Calculated properties

crystal & symmetry & system & method & remark & result & expt. \\
\hline
Au1 Cs2 I5 Pd1 (100) surface & P4/mmm & - & DFT-r2SCAN & perhaps lowered by a distortion & surface energy 0.08 J/m^2 & - \\
C5 Ca1 Mg2 Mn2 N10 & C2/m & - & r2SCAN+rVV10, without spin-orbit coupling, averaged at 300 K, over all directions & - & avg. mh* 1.45 m0 & - \\
O5 Si1 Sr3 & P4/ncc & - & r2SCAN+rVV10 & - & G-modulus 55 GPa; elastic modulus (E) 131 GPa & - \\
Cd2 Fe3 O8 Rh1 & R-3m & - & r2SCAN+U & - & E_f -1.47 eV/atom & - \\
Ti2Nb2N5 & Cmcm & - & DFT-PBEsol & - & atomic volume 10.5 A^3/atom & - \\
Ru3 Th1 & Cmcm & - & DFT-r2SCAN & - & atomic volume 17.9 A^3/atom & - \\
Cd14GeTe16 & P-42m & (111) surface & r2SCAN+rVV10 & may be polar & surface energy 0.44 J/m^2 & - \\
ikunolite (Bi4S3) & R-3m & - & r2SCAN+D4 & - & G-modulus 15 GPa; elastic modulus (E) 38 GPa & - \\
Gd2O3 & R-3m & - & DFT-HSE06 & - & calculated minimum direct energy gap 5.13 eV & Gd2O3 (C2/m): optical gap 5.1 eV (roughly, at an unstated temperature, by electron energy-loss spectroscopy, on a thinned polycrystal) \\
ordered Sr0.5Ca0.5HfO3 & P42mc & - & r2SCAN+rVV10 & - & total magnetic moment per atom 0.00 μB/atom & - \\
C1 N3 Ti5 & R3 & - & DFT-r2SCAN & - & E_f -1.59 eV/atom & - \\
KSc20As16Te8 & P-3m1 & - & DFT-r2SCAN & - & atomic volume 25.4 A^3/atom & - \\
Al3 Cu1 Sc2 (11-20) surface & R-3m & - & DFT-r2SCAN & - & work function φ 4.12 eV & - \\
Ca1 Ir1 O3 & P21/c & - & DFT-r2SCAN & - & ρ 7.84 g/cm3; formation energy with respect to competing phases 123 meV/atom; cohesive energy (E_coh) 5.32 eV/atom; density of states at the Fermi level 0.20 per eV per atom & - \\
Be1 Sb2 & C2/c & - & DFT-HSE06 & - & calculated minimum direct energy gap 0.73 eV; calculated band gap including spin-orbit coupling 0.42 eV & - \\
F6 Fe1 Zr1 & Immm & - & r2SCAN+U & - & calculated E_gap 3.08 eV & - \\
Al1 As1 Ga5 Sb5 (11-20) surface & P3m1 & - & r2SCAN+rVV10 & - & surface energy 0.62 J/m^2 & - \\
K3 Sc4 Te8 (01-12) surface & R-3m & - & r2SCAN+rVV10 & - & surface energy 0.42 J/m^2 & - \\
YAlBr6 & C2/c & - & an estimate of Ce³⁺'s light (PBEsol ΔSCF and a learned potential's force constants, scaled to measurement) & - & estimated Ce³⁺ 5d→4f emission energy 3.38 eV & - \\
Al2 As4 Ge1 Zn1 & I-42m & - & r2SCAN+rVV10 & - & total magnetic moment per atom 0.00 μB/atom & - \\
As14 Ba3 & R-3m & - & r2SCAN+rVV10 & - & atomic volume 38.7 A^3/atom & As14 Ba3 (P21/c): volume 27.58 Å³/atom (diffraction) \\
Na5Bi6Te12 & R-3m & - & r2SCAN+rVV10 & - & ρ 6.44 g/cm3; formation energy with respect to competing phases 26 meV/atom; cohesive energy (E_coh) 2.78 eV/atom; density of states at the Fermi level 0.31 per eV per atom & - \\
Ni2 Rh3 & P21/m & - & DFT-r2SCAN & - & E_f 0.04 eV/atom & - \\
Er1 O6 Pr3 & R-3 & hydrogen at an interstitial site & the study of a defect (r2SCAN, against HSE06's band edges) & - & defect formation energy E_f (EF at midgap, most favorable chemical potentials) 0.89 eV & - \\